First-principles data

When CoRhAl$_2$ (space group No. 123) is calculated with SevenNet-0 (machine-learned potential), the volume is 12.7 Å³ per atom. We ran PBE on a neutral indium antisite on the aluminum site (In$_\text{Al}$) (next to 3 N and 1 P) in In$_3$Al$_3$N$_4$P$_2$ (space group No. 156) (36-site supercell) and found that its density of electronic states g(E) within roughly 0.4 eV on either side of the Fermi level is 0.098 states/eV per atom. We ran r2SCAN on a (0 0 1)-oriented MoPt2-type VPt$_2$ surface (space group No. 71) (thickness t = 4.2 Å) and found that its vacuum work function is 5.54 eV. When a neutral vacant indium site (Va$_\text{In}$) (site 3 of 4) in In$_2$GaN$_3$ (space group No. 156) (36-site supercell) is calculated with PBE, the average displacement of first-nearest-neighbor atoms away from the defect site is 0.150 Å and the largest host-atom relaxation distance is 0.215 Å. When a (1 0 1)-oriented Ta$_2$Co surface (space group No. 140) (thickness t = 7.7 Å) is calculated with r2SCAN, the vacuum work function is 4.32 eV. We ran PBEsol on the (110) surface of diamond cubic Si (space group Fd-3m) (9.6 Å film, hydrogen-capped) and found that its γ (relative to bulk and molecular H$_2$) is 0.158 J/m2. We ran MACE-MPA-0+D3(BJ) (machine-learned potential) on a neutral arsenic antisite on the indium site (As$_\text{In}$) (next to 1 As and 3 Sb) in In$_3$Ga$_2$As$_3$Sb$_2$ (space group No. 8) (30-atom supercell, referenced to the pure elements) and found that its energy of formation is 0.88 eV. We ran r2SCAN on Ti$_4$Ru$_5$Ni (space group No. 123) and found that its density of electronic states g(E) within roughly 0.4 eV on either side of the Fermi level is 0.524 states/eV per atom, its spin polarization near the Fermi level is -21.45 % and its maximum site-projected spin moment is 1.066 μ_B. We ran LDA on the (10-10) surface of wurtzite GaN (space group P63mc) (5.6 Å film) and found that its ionization potential (IP) is 6.06 eV. Experimentally, GaN (P63mc) has an ionisation energy of 7.5 eV (p-type; sum of electron affinity and band gap). When a 2D sheet of In$_3$Ga$_3$Se$_4$Te$_2$ is calculated with r2SCAN+rVV10, the average electron effective mass is 0.20 mₑ. When InN (space group No. 216) is calculated with SCAN, the volume is 15.6 Å³ per atom. Experimentally, InN (P63mc) has a volume of 15.39 Å³/atom (diffraction). When the (101) surface of PtGe4 (space group P4/nbm) (5.7 Å film) is calculated with PBE (remark: doubtful: it includes the strain energy of another functional's geometry), the surface formation energy is 0.59 J/m2. We ran RPBE on a thin film exposing the (001) face of MnS (thickness of about 12 Å, with substitution of the outermost Mn by Cd) and found that its net spin moment is 1.27 μ_B/atom. We ran PBE on a (1 1 0)-oriented BC8 Ge surface (film thickness: 9.8 Å, termination: H) (remark: doubtful: it includes the strain energy of another functional's geometry) and found that its γ (relative to bulk and molecular H$_2$) is 0.236 J/m2. We ran r2SCAN on Li2TaNbO6 (space group C2) (remark: doubtful: it includes the strain energy of another functional's geometry) and found that its alloy formation enthalpy from the C2/m parent compounds LiNbO$_3$ and LiTaO$_3$ is 0.818 meV/atom. We ran revTPSS on a neutral vacant zirconium site (Va$_\text{Zr}$) in a sheet of ZrNCl (24-site supercell) (remark: doubtful: the run may have ended in a false, metastable or unconverged electronic or spin state) and found that its ionization potential (IP) is 6.58 eV. We ran AM05 on A15 Nb3Sn (space group Pm-3n) and found that its volume is 18.3 Å³ per atom. In experiments on it, the volume is 18.49 Å³/atom (diffraction). When MnAl$_2$O$_4$ (space group No. 141) is calculated with PBEsol, the maximum site-projected spin moment is 4.752 μ_B. In the lab, MnAl2O4 (spinel, Fd-3m) shows an ordered moment of 3.58 μB (for Mn, 4.2 K, tetrahedral site, inversion 0.042, not corrected for inversion, neutron diffraction). When YGaAlN$_3$ (space group No. 8) is calculated with optB88-vdW (remark: doubtful), the m$_h$* (harmonic average over directions) is 2.977 mₑ. We ran r2SCAN+SOC on the (11-20) surface of InBP2 (space group R3m) (7.3 Å film) (remark: doubtful: it includes the strain energy of another functional's geometry) and found that its surface formation energy is 0.20 J/m2. When hcp Au (space group No. 194) is calculated with rSCAN, the density of electronic states g(E) within roughly 0.2 eV on either side of the Fermi level is 0.277 states/eV per atom and the average electron speed at the Fermi level is 13.98 10⁵ m/s. We ran PBE on a (11$\bar{2}$0)-oriented Al$_3$PAs$_2$ surface (space group No. 156) (thickness t = 8.0 Å) and found that its calculated smallest direct gap is 1.430 eV. We ran CHGNet 0.3.0 (machine-learned potential) on a (0 1 0)-oriented HfGe$_2$ surface (space group No. 63) (thickness t = 14.7 Å) and found that its surface formation energy is 0.65 J/m2. When a (11$\bar{2}$0)-oriented CuPt-type InGaAs$_2$ surface (thickness t = 6.2 Å) is calculated with RPBE, the conduction band minimum below the vacuum level is 4.37 eV.